Simulation summary

According to r²SCAN, ZnCr2Se4 in #227 has an average volume per atom of 20.9 Å³ per atom.

At the r²SCAN level, ReAsBr in #216 shows an average volume per atom of 21.2 Å³ per atom.

According to r2SCAN+U, Rb3Fe2Cl9 in P-3m1 has an average volume per atom of 26.4 Å³ per atom.

At the r²SCAN level, LaPt3Be2 in #191 shows an average volume per atom of 15.7 Å³ per atom.

According to r2SCAN+rVV10, CrPSe3 in #12 has an average volume per atom of 22.2 Å³ per atom.

At the r2SCAN+rVV10 level, CuNbI6 in P-1 shows an average volume per atom of 35.1 Å³ per atom.

At the GGA-PBE level, dicalcium hexaborate (Ca2B6O11) in #5 shows an average volume per atom of 10.5 Å³ per atom.

According to r²SCAN, strontium nickelate (SrNiO3) in #182 (no spin) has an average volume per atom of 13.7 Å³ per atom.

According to HSEsol, CaCu2TeBr2 in #164 has an average volume per atom of 26.6 Å³ per atom.

At the r2SCAN+rVV10 level, cesium trichlorochromate(II) (CsCrCl3) in #221 shows an average volume per atom of 25.1 Å³ per atom. Experimentally, CsCrCl3 (P63mc) has a volume of 28.38 Å³/atom (diffraction).

At the r²SCAN level, potassium trichloronickelate(II) (KNiCl3) in #148 shows an average volume per atom of 24.7 Å³ per atom. Experimentally, KNiCl3 (P63cm) has a volume of 23.80 Å³/atom (diffraction).

According to r²SCAN, Tl2SrO4 in #227 has an average volume per atom of 16.6 Å³ per atom. Measurements on Tl2SrO4 (Pnma) find a volume of 14.27 Å³/atom (diffraction).

According to GGA-PBE, TlAgOF2 in #62 has an average volume per atom of 15.7 Å³ per atom.

At the r2SCAN+rVV10 level, Li4VO2F3 in #194 shows an average volume per atom of 7.8 Å³ per atom.

At the r²SCAN level, TiVO4 in #8 shows an average volume per atom of 11.6 Å³ per atom.

According to HSE, KCoF4 in #63 has an average volume per atom of 15.1 Å³ per atom.

At the GGA-PBE level, Zr3Fe3BeGe2 in #189 shows an average volume per atom of 15.2 Å³ per atom.

According to r²SCAN, rock-salt sodium bromide has an average volume per atom of 26.3 Å³ per atom. Experimentally, it has a volume of 26.64 Å³/atom (diffraction).

According to GGA-PBE, Li5MgGe2 in Pmmn has an average volume per atom of 17.8 Å³ per atom.

According to r2SCAN+rVV10, CaBi3O4Cl3 in #107 has an average volume per atom of 18.2 Å³ per atom.

At the GGA-PBE level, PbBiO2I in Cmcm shows an average volume per atom of 23.6 Å³ per atom.

According to r2SCAN+rVV10, NaInS2 in #166 has an average volume per atom of 20.7 Å³ per atom. Experiment gives NaInS2 (R-3m) a volume of 20.76 Å³/atom (diffraction).

According to GGA-PBE, MgZrAu2 in #225 has an average volume per atom of 19.1 Å³ per atom.

At the r2SCAN+rVV10 level, CsRhP in #194 shows an average volume per atom of 26.2 Å³ per atom.